Au9CuNi2 (Cmmm, orthorhombic) / DFT-HSE06 / calculated bandgap energy 0.00 eV
Gd3S2F4 (I4/mmm, tetragonal) / DFT-HSE06 / calculated bandgap energy 0.00 eV
W2Ta3Ni (Cm, monoclinic), using the W2Mo3Ni cell parameters / DFT-HSE06 / calculated bandgap energy 0.00 eV
C2MgN2Se2 (P21/c) / rVV10 / calculated bandgap energy 2.78 eV
SnBi4S7 (P-3m1, trigonal) / M06-HF / calculated bandgap energy 4.98 eV
Sc2Sb2Se3Te3 (Pm, monoclinic) / DFT-HSE06 (remark: doubtful: the cells may differ in a second way, such as a distortion that only some of them made, so their differences needn't come from the stated change) / calculated bandgap energy 0.82 eV
C10H8Br2I2Sb2Pt (P-1, triclinic) / HSE03+SOC / calculated bandgap energy 0.00 eV
Ti3TaMn4 (Fmmm, orthorhombic) / DFT-HSE06 / calculated bandgap energy 0.00 eV
Ir2PtNi (I-4m2, tetragonal) / MS-PBEl / calculated bandgap energy 0.00 eV
Mn4NiC2As (P-6m2, hexagonal), under biaxial strain of +1.6% in the (11-20) plane, other dimensions fixed / HISS / calculated bandgap energy 0.00 eV
Zr3TiO8 (Pmm2, orthorhombic) / DFT-PBEsol / calculated bandgap energy 2.66 eV
RuIn3 (P42/mnm, tetragonal), -0.8% uniaxial deformation along [100] / DFT-HSE06 / calculated bandgap energy 0.57 eV
LiAgC2 (P-6m2, hexagonal), (0001) in-plane biaxial strain of +1.5% / TPSS / calculated bandgap energy 1.65 eV
TiCo5 (Cm, monoclinic), under biaxial strain of +1.5% in the (010) plane, other dimensions fixed / PBEsol+DMFT / calculated bandgap energy 0.00 eV
ZrNbV2Ge2 (P4mm, tetragonal) / rSCAN / calculated bandgap energy 0.00 eV
Fe2AlGe (Fmm2, orthorhombic) / vdW-DF2 / calculated bandgap energy 0.00 eV
ScAg2O4 (I41/a, tetragonal), (001) in-plane biaxial strain of +2% / DFT-r2SCAN / calculated bandgap energy 0.00 eV
Hf2InTe4 (P2/m, monoclinic) / DFT-HSE06 / calculated bandgap energy 0.00 eV
3R-CuCNS, (10-10) in-plane biaxial strain of -3% / DFT-HSE06 / calculated bandgap energy 3.28 eV [lab value: unstrained CuCNS (beta, hexagonal (rhombohedral), R3m): band gap 3.6 eV (powder, UV-visible absorption)]
YGeNO2 (Imma, orthorhombic) / M05 / calculated bandgap energy 3.76 eV
CdSiAsP (I212121) / DFT-HSE06 / calculated bandgap energy 1.89 eV
Mg2Ni2Si3 (C2/m), +2% uniaxial strain along [100] / rSCAN / calculated bandgap energy 0.00 eV
HfMn2P2 (I4/mmm) / optB88-vdW / calculated bandgap energy 0.00 eV
V3S2Se4 (P3m1, trigonal) / LDA (VWN) / calculated bandgap energy 0.00 eV